PW91 predicts that the (001) surface of B1 NY (d_slab = 22.1 Å) has an electron affinity of 3.06 eV.
HSE06@PBE gives the (100) surface of orthorhombic HfO₄Si (space group Pmn2₁) (d_slab = 6.0 Å) an electron affinity of 2.62 eV.
LDA predicts that a 2D form of alpha-OSn (5 monolayers) has an electron affinity of 4.12 eV. When OSn (P4/nmm) is measured, the electron affinity is 3.8 eV (printed film about 4 nm thick, UPS).
GGA-PBE gives the (100) surface of β-Ga₂O₃ (space group C2/m) (d_slab = 17.9 Å) an electron affinity of 4.73 eV. When the (100) surface of Ga2O3 (C2/m) is measured, the electron affinity is 4 eV (single crystal, (100) face, photoemission spectroscopy).
PBE+D3(BJ) gives a 2D form of monoclinic Mo₂S₃Se (space group C2/m) (1 ML) (remark: doubtful) an electron affinity of 4.22 eV.
PBE+D3(BJ) gives a 2D form of rhombohedral Se₃Y₂ (space group R-3m) (1 ML) an electron affinity of 4.65 eV.
vdW-DF-cx gives a 2D form of β-ClNZr (2 monolayers) an electron affinity of 4.89 eV.
GGA-PBEsol gives the (11-20) surface of KCrS2 (space group R-3m) (7.2 Å film) an electron affinity of 3.20 eV.
PBE+rVV10L predicts that a 2D form of beta-OPb (space group Pbcm) (1 ML) has an electron affinity of 2.13 eV.
PBE+D3(BJ)+U gives the (110) surface of cubic OZn (space group F-43m) (d_slab = 9.8 Å) an electron affinity of 4.69 eV. Experiment gives OZn (P63mc) an electron affinity of 4.35 eV (approximate).
HSE gives the (11-20) surface of trigonal As₂Ga₂InSb (space group P3m1) (d_slab = 8.6 Å) an electron affinity of 3.72 eV.
HSE06+D3(BJ) gives the (10-10) surface of 2H-CuGaO₂ (d_slab = 7.9 Å) an electron affinity of 3.92 eV.
LDA predicts that the (110) surface of thortveitite-type In2Ge2O7 (space group C2/m) (10.6 Å film) has an electron affinity of 6.30 eV.
PW91 gives the (100) surface of tetragonal BPS₄ (space group I-4) (d_slab = 13.2 Å) an electron affinity of 3.48 eV.
HSE06@PBE predicts that the (111) surface of cubic Cl₆Cs₂Ge (space group Fm-3m) (d_slab = 17.1 Å) has an electron affinity of 4.01 eV.
PBEsol+D3(BJ) predicts that the (11-20) surface of trigonal Cd₂SSe (space group P3m1) (d_slab = 8.6 Å) has an electron affinity of 4.40 eV.
GGA-PBE gives the (010) surface of orthorhombic AsNb₂P (space group Imm2) (d_slab = 3.4 Å) an electron affinity of 4.79 eV.
WC predicts that the (100) surface of orthorhombic CrO₄Ta (space group Pmn2₁) (d_slab = 9.1 Å) has an electron affinity of 4.61 eV.
LDA predicts that a 2D form of monoclinic HfS₄Ti (space group P2/m) (2 monolayers) has an electron affinity of 5.93 eV.
r²SCAN predicts that the (110) surface of thortveitite-type Mn₂O₇V₂ (d_slab = 5.1 Å) has an electron affinity of 4.90 eV. When Mn2O7V2 (phase not stated) is measured, the electron affinity is 3.9 eV (film, n-type, undoped, UPS and optical gap).
LDA predicts that a 2D form of tetragonal LiO₂Sb (space group P4mm) (1 ML) (remark: doubtful) has an electron affinity of 3.44 eV.
LDA predicts that a 2D form of monoclinic SSe₃SnZr (space group Cm) (2 monolayers) (remark: doubtful) has an electron affinity of 5.63 eV.
HSE06@PBE predicts that the (010) surface of monoclinic AlGa₃N₄ (space group Cm) (d_slab = 6.3 Å) has an electron affinity of 3.24 eV.
LDA gives the (110) surface of zinc blende AlP (space group F-43m) (d_slab = 5.8 Å) an electron affinity of 5.40 eV.